How well do first-principles methods describe 3R β-In2Se3?

Direct gap
- expt.: 1.16 eV (smallest direct gap, β, in the basal plane, 300 K, optical absorption)
- calculated, HSE06+D3(BJ): 1.03 eV
- calculated, DFT (PBE): 0.54 eV
- calculated, r2SCAN+rVV10: 0.69 eV
- calculated, TASK: 1.19 eV
- calculated, HSE06 hybrid DFT: 1.00 eV
- calculated, r2SCAN+D3(BJ): 0.70 eV
- calculated, r2SCAN meta-GGA: 0.70 eV

Lattice constant c
- expt.: 29.41 Å (diffraction)
- expt.: 28.762 Å (α (rhombohedral, R))
- calculated, PBE+D3(BJ): 27.26 Å
- calculated, r2SCAN+D3(BJ): 28.12 Å

Band gap
- expt.: 1.31 eV (β)
- calculated, rev-vdW-DF2: 0.00 eV
- calculated, r2SCAN+D3(BJ): 0.28 eV
- calculated, r2SCAN meta-GGA: 0.50 eV
- calculated, HSE06 hybrid DFT: 0.59 eV
- calculated, vdW-DF-C09: 0.00 eV
- calculated, optB88-vdW: 0.00 eV
- calculated, TASK: 0.77 eV
- calculated, PBE+D4: 0.00 eV
- calculated, optB86b-vdW: 0.00 eV
- calculated, DFT-LDA: 0.00 eV
- calculated, r2SCAN+rVV10: 0.27 eV
- calculated, HSE06+D3(BJ): 0.62 eV
- calculated, LDA+SOC: 0.00 eV
- calculated, DFT (PBE): 0.00 eV

Lattice constant a
- expt.: 4.05 Å (β, rhombohedral layered)
- expt.: 4.025 Å (α (rhombohedral, R))
- expt.: 4.033 Å (tetradymite type, high-temperature phase)
- calculated, r2SCAN+D3(BJ): 3.96 Å
- calculated, PBE+D3(BJ): 3.977 Å

Volume
- expt.: 27.85 Å³/atom (diffraction)
- calculated, DFT-LDA: 24.03 Å³/atom
- calculated, vdW-DF-C09: 25.18 Å³/atom
- calculated, PBE+D3: 25.8 Å³/atom
- calculated, optB88-vdW: 26.73 Å³/atom
- calculated, r2SCAN meta-GGA: 26.51 Å³/atom
- calculated, r2SCAN+D3(BJ): 25.45 Å³/atom
- calculated, rev-vdW-DF2: 25.48 Å³/atom
- calculated, PBE+D4: 24.93 Å³/atom
- calculated, r2SCAN+rVV10: 25.42 Å³/atom
- calculated, optB86b-vdW: 25.41 Å³/atom
- calculated, PBE+D3(BJ): 24.93 Å³/atom
- calculated, vdW-DF: 28.81 Å³/atom
- calculated, DFT (PBE): 28.3 Å³/atom